We ran r²SCAN+SOC on Ba$_{4}$Zn$_{6}$TlSiSn$_{8}$ (space group I$\bar{4}$2m) (remark: doubtful: it includes the strain energy of another functional's geometry) and found that its formation energy is -0.4 eV per atom.

When ZnAu (space group P2$_{1}$/m) is calculated with r2SCAN meta-GGA, the average volume per atom is 16 Å³/atom. In the lab, ZnAu (Pm-3m) shows a volume of 15.58 Å³/atom (diffraction).

We ran r²SCAN+D3(BJ) on Hf$_{2}$TaSSe$_{5}$ (space group Cm) and found that its formation energy is -1.4 eV per atom.

When PdCoFe$_{10}$ (space group P$\bar{1}$) is calculated with DFT (PBEsol), the formation energy is 0.0 eV per atom.

We ran PBEsol+DMFT on MnPt7Si2 (space group I4/mmm) and found that its largest long-lived d-shell local moment in the paramagnetic state is 4.044 μ_B and its maximum equal-time d-shell moment is 4.138 μ_B.

We ran r2SCAN meta-GGA on HgZnPb$_{2}$Te$_{4}$ (space group Cmmm) (remark: doubtful: the gap is so narrow that the bands may be inverted) and found that its hole effective mass m$_{h}$* harmonically averaged over directions is 0.150 m_e.

When SnVO$_{2}$ (space group R$\bar{3}$m) is calculated with DFT (PBEsol), the electronic DOS in a window of about ±0.2 eV centered on the Fermi energy is 0.966 states/eV per atom, the mean carrier speed at the Fermi energy is 2.064 10⁵ m/s, the spin polarization near the Fermi level is 90.14 % and the maximum local spin moment is 1.514 μ_B.

We ran SevenNet-l3i5 (machine-learned potential) on Sc$_{6}$O (space group P$\bar{3}$1m) ((0001)-plane biaxial strain: -1.2%) and found that its E$_{strain}$ is 3.542 meV/atom and its direction-averaged in-plane stress σ$_{ip}$ (positive for tension) is -2.281 GPa.

We ran PET-OMat-S (machine-learned potential) on V$_{2}$Fe$_{2}$O$_{7}$ (space group C2/c) and found that its softest optical mode frequency at q = 0 (negative if unstable) is 77.14 1/cm.

When ZrBaS$_{4}$ (space group C2/c) is calculated with HSE06 hybrid DFT, the ⟨d⟩ from the Zr site to its 6 NNs is 2.576 Å.

We ran DFT (PBEsol) on GaIn$_{5}$N$_{5}$As (space group Cm) ((001)-plane biaxial strain: -1%) and found that its electronic DOS in a window of about ±0.4 eV centered on the Fermi energy is 0.078 states/eV per atom, its E$_{strain}$ is 2.060 meV/atom and its direction-averaged in-plane stress σ$_{ip}$ (positive for tension) is -1.929 GPa.

When GaTi$_{2}$Si (space group P6$_{3}$/mmc) is calculated with MS-PBEl, the electronic DOS in a window of about ±0.2 eV centered on the Fermi energy is 0.566 states/eV per atom.

We ran PET-OMat-S (machine-learned potential) on ordered YAs$_{0.75}$P$_{0.25}$ (space group Pm$\bar{3}$m) (remark: without LO-TO splitting) and found that its highest-frequency Γ mode without LO–TO splitting is 219 1/cm.

When NiGeF$_{4}$ (space group C2/c) (pressure: 3 GPa) is calculated with BEEF-vdW, the maximum local spin moment is 1.680 μ_B.

We ran DFT (PBEsol) on InCoRuZr (space group F$\bar{4}$3m) (remark: without LO-TO splitting) and found that its highest-frequency Γ mode without LO–TO splitting is 208 1/cm.

When ScSbS (space group P4/nmm) (+4.5% axial strain along [001] at fixed cross-section) is calculated with AM05, the electronic DOS in a window of about ±0.2 eV centered on the Fermi energy is 0.139 states/eV per atom.

We ran SevenNet-0 (machine-learned potential) on In$_{3}$Pt$_{2}$Y$_{3}$ (space group P$\bar{6}$2m) and found that its average volume per atom is 24 Å³/atom.

When AgTlO2 (space group R-3m) is calculated with SevenNet-0 (machine-learned potential), the Hill shear modulus is 15.51 GPa, the VRH Young's modulus is 43.78 GPa, the C11 is 104.6 GPa, the C12 is 57.56 GPa, the C13 is 61.99 GPa and the C33 is 200.3 GPa.

We ran TM on GaRuMn$_{2}$ (space group P4/mmm) (pressure: 2 GPa) and found that its magnetic moment per atom is 0.0 μB per atom. Experimentally, GaRuMn2 (C1b, F-43m) has a saturation moment per atom of 0.1 μB (cubic film).

We ran DFT-LDA on AgMo$_{4}$GeC$_{2}$ (space group P$\bar{6}$m2) and found that its electronic DOS in a window of about ±0.2 eV centered on the Fermi energy is 0.541 states/eV per atom.

We ran DFT (PBEsol) on Ni$_{2}$FeB (space group Pnma) ((001)-plane biaxial strain: +1.5%) and found that its average volume per atom is 9 Å³/atom.

We ran HSE06 hybrid DFT on SrInVF6 (space group P312) (on the lattice of CaInVF6) and found that its maximum local spin moment is 1.863 μ_B.

When HgZn$_{4}$SeTe$_{4}$ (space group P1) ((001)-plane biaxial strain: +2.4%) is calculated with r2SCAN meta-GGA, the average volume per atom is 29 Å³/atom.

When orthorhombic-II hafnium(IV) oxide (ε_[010] = -1%, uniaxial) is calculated with G0W0+BSE, the 589 nm reflectivity is 16.03 % and the index of refraction at 589 nm is 2.336. Experiment gives unstrained HfO2 (phase not stated) a refractive index of 1.95 (infrared).

When FeLaSi (space group P4/nmm) ((100)-plane biaxial strain: -1.5%) is calculated with optB88-vdW, the electronic DOS in a window of about ±0.2 eV centered on the Fermi energy is 0.928 states/eV per atom, the E$_{strain}$ is 4.311 meV/atom and the direction-averaged in-plane stress σ$_{ip}$ (positive for tension) is -2.329 GPa.

When Bi4SeSTe4 (space group C2/m) (C2/m order with 67% unlike pairs) is calculated with DFT-LDA (remark: doubtful: it includes the strain energy of another functional's geometry), the configurational energy (Pm ordering taken as zero) is 0.159 meV/atom.

When Ga$_{2}$Pt$_{4}$TaSc (space group P$\bar{6}$m2) is calculated with HSE06 hybrid DFT, the computed E$_{g}$ is 0.0 eV.

We ran r2SCAN meta-GGA on ScGaO$_{3}$ (space group R3m) and found that its conduction-band effective mass is 0.30 m_e.

When GaVSe$_{2}$ (space group R$\bar{3}$m) is calculated with DFT (PBEsol), the electronic DOS in a window of about ±0.2 eV centered on the Fermi energy is 0.543 states/eV per atom and the mean carrier speed at the Fermi energy is 4.408 10⁵ m/s.

We ran DFT (PBEsol) on Pd$_{4}$RuFe$_{5}$ (space group Cmmm) and found that its electronic DOS in a window of about ±0.2 eV centered on the Fermi energy is 0.956 states/eV per atom, its spin polarization near the Fermi level is -9.93 % and its maximum local spin moment is 2.869 μ_B.

We ran GFN1-xTB (tight binding) on AlGa4NP4 (space group R3m) (-3% biaxial strain in the (0001) plane) and found that its E$_{strain}$ is 19.38 meV/atom and its direction-averaged in-plane stress σ$_{ip}$ (positive for tension) is -5.314 GPa.

When Ti3AlC2 (space group P63/mmc) (-2% biaxial strain in the (11-20) plane) is calculated with r2SCAN meta-GGA, the average volume per atom is 12 Å³/atom.